Computed values

Q: What does GGA-PBEsol give for chalcopyrite ZnGeP2 [I-42d] (-0.5% biaxial strain in the (110) plane) (remark: without LO-TO splitting)?
A: The highest Γ-point phonon frequency is 390 cm-1.
In the lab, unstrained ZnGeP2 (I-42d) shows a highest zone-centre phonon of 399 cm⁻¹ (optical phonon spectroscopy).

Q: What does DFT-LDA give for ringwoodite (magnesium orthosilicate)?
A: The volume per atom is 9.2 Å³/atom.
Measurements on it find a volume of 9.36 Å³/atom (diffraction).

Task: estimate the r²SCAN result for hexagonal LaCu2Si3 [P6/mmm] (remark: without LO-TO splitting).
Answer: highest Γ-point phonon frequency 341 cm-1

Q: What does rVV10 give for rhombohedral Cu2SnCl6 [R3]?
A: The volume per atom is 23.6 Å³/atom.